monoclinic PtNi₃Si₄ (#4) by DFT (PBE) -> smallest first-neighbour distance of silicon 2.272 angstrom, longest Si bond length in the first coordination shell 2.826 angstrom
trigonal Ti₂NbMoN₄ (#156), uniaxially strained by +0.5% along [11̄00] by DFT (PBE) -> density of states within about 0.2 eV of the Fermi energy 0.651 states/eV per atom, strain energy 0.261 meV/atom, tension-positive uniaxial stress 1.812 GPa
orthorhombic K₃PdNiO₄ (#63) by PBE+U -> magnetic moment per atom 0.00 μ_B/atom
WMo3S8 (P-6m2) by TASK -> calculated Eg 1.13 eV
Ga3As2Sb (I-4m2) by DFT (LDA) -> compression modulus 66 GPa
orthorhombic Ti₅CN₄ (#71), uniaxially strained by -0.8% along [001] by CHGNet 0.3.0 (machine-learned potential) -> V/N 9.7 Å3/atom
cubic V (#229), pressure: 10 GPa by DFT (PBE) -> V/N 12.8 Å3/atom; vs expt.: V (Im-3m) at ambient pressure: volume = 13.82 Å³/atom (diffraction)
trigonal Au₂BiInO₄ (#164) by MACE-MPA-0 (machine-learned potential) -> minimum optical phonon frequency ω_min at the Γ point (imaginary modes negative) 32.49 cm-1